Simulation summary

formula & space group & system & theory & result & experiment \\
\hline
ordered CuIn₀.₅Al₀.₅O₂ & C2/m, No. 12 & - & DFT (PBEsol) & lowest zone-center optical phonon frequency (negative if imaginary) 105.1 cm⁻¹ & - \\
SnSb & P6/mmm, No. 191 & at 1.5 GPa & DFT (PBEsol) & volume 26.7 Å3/atom & SnSb (Fm-3m) at ambient pressure: volume = 28.79 Å³/atom (diffraction) \\
Cd₅HgS₅Se & P3m1, No. 156 & at 0.5 GPa & r2SCAN meta-GGA & cell length a 4.187 Å; lattice constant c 20.43 Å; mass per unit volume 5.364 g/cm^3; ⟨d_NN⟩ 2.551 Å & - \\
ordered Hg₀.₅Zn₀.₅Te & R3m, No. 160 & on the lattice of CdZnTe2 & PET-MAD-S 1.6 (machine-learned potential) & arithmetic mean of the Voigt and Reuss shear moduli 17.57 GPa; Young's modulus E in the Hill approximation 46.44 GPa; elastic tensor component C11 68.10 GPa; elastic tensor component C12 29.97 GPa; elastic tensor component C13 28.35 GPa; elastic tensor component C33 83.06 GPa & - \\
Si₂CGe & P3m1, No. 156 & -1.5% biaxial strain in the (0001) plane & DFT (PBE) & volume 15.1 Å3/atom & - \\
TiNbGe₂Si₂ & F222, No. 22 & - & r2SCAN meta-GGA & DOS within ~0.2 eV of E_F 0.262 states/eV per atom & - \\
ordered WTaSe₃.₅Te₀.₅ & Pm, No. 6 & - & optB88-vdW & volume 22.9 Å3/atom & - \\
ZnTeO₄ & Pnma, No. 62 & - & DFT (PBE) & conduction-band effective mass 0.36 m0 & - \\
InVTe4 & P-6m2 & no spin & DFT-LDA & volume 25.6 Å3/atom & - \\
anhydrite (CaSO₄) & Cmcm, No. 63 & -0.8% uniaxial strain along [100] & mBJ & conduction-band effective mass 2.53 m0 & - \\
CrTiHfN₃ & I4mm, No. 107 & - & BLYP & total magnetic moment per atom 0.40 μB/atom & - \\
ordered PtSe₀.₂₅S₁.₇₅ & - & two-dimensional (2D) nanosheet, +0.5% biaxial strain in its plane & GFN1-xTB (tight binding) & conduction-band effective mass 0.78 m0 & - \\